monoclinic Pb2CdSeTe2 (space group C2/m) | HSE | volume 31.1 Å³ per atom
triclinic HgCd2SSe2 (space group P1) | r²SCAN | volume 27.9 Å³ per atom
monoclinic KAlTi2O6 (space group C2/c) | HSE | volume 14.8 Å³ per atom
tetragonal ordered Ir3Sn0.75Ge0.25 (space group P-42m) | GGA-PBEsol | volume 15.1 Å³ per atom
trigonal K2CuCoH6 (space group P-3m1) | HSE | volume 12.9 Å³ per atom
tetragonal aluminium nitride (space group P4_2/mnm) | GGA-PBEsol | volume 10.9 Å³ per atom [measured: AlN (P63mc): volume 10.43 Å³/atom (diffraction)]
rhombohedral LaPd2Ga (space group R-3m) | r²SCAN | volume 20.7 Å³ per atom
rhombohedral Y2Ru3Ni (space group R-3m) | GGA-PBEsol | volume 16.6 Å³ per atom
BeCd3Te4 (space group P-43m) | LAK | volume 33.5 Å³ per atom
monoclinic NaBi2NbO6 (space group P2_1/c) | MACE-MPA-0 (machine-learned potential) | volume 14.3 Å³ per atom
trigonal CaMn2O8 (space group P-3m1) | PET-OMAD-S+D3(BJ) (machine-learned potential) | volume 14.1 Å³ per atom
rhombohedral NaAuBr2 (space group R-3m) | PET-OMat-S (machine-learned potential) | volume 35.9 Å³ per atom
tetragonal Fe5Co3Pd2 (space group P4/mmm) | r²SCAN | volume 12.4 Å³ per atom
rhombohedral SrLa2ZrO6 (space group R3) | r²SCAN | volume 16.0 Å³ per atom
orthorhombic ordered Cd0.5Zn0.5S (space group Pmc2_1) | Stillinger-Weber (force field) | volume 22.2 Å³ per atom
Ba6Ru2N6O (space group R-3) | r²SCAN | volume 21.6 Å³ per atom
RuB2 (space group Pmmn) | GGA-PBEsol | volume 8.9 Å³ per atom [measured: volume 8.97 Å³/atom (diffraction)]
Zn4SeTe2S (space group P1) | GGA-PBEsol | volume 24.2 Å³ per atom
tetragonal MoNi2 (space group I4/mmm) | vdW-DF3-opt1 | volume 12.0 Å³ per atom
monoclinic ordered Ta0.5Nb0.5P (space group Pm) | PET-OMAD-S (machine-learned potential) | volume 14.9 Å³ per atom
orthorhombic ordered Sn0.75Ge0.25Te0.625Se0.375 (space group Immm) | PET-OMAD-S (machine-learned potential) | volume 28.0 Å³ per atom
monoclinic ordered CrGaSe1.5S1.5 (space group Cm) | rev-vdW-DF2 | volume 20.7 Å³ per atom
tetragonal MgScTi4Ni6 (space group I4/mmm) | GGA-PBEsol | volume 13.7 Å³ per atom
tetragonal phosphonium bromide (space group P4/nmm) | HSE06+D3 | volume 13.1 Å³ per atom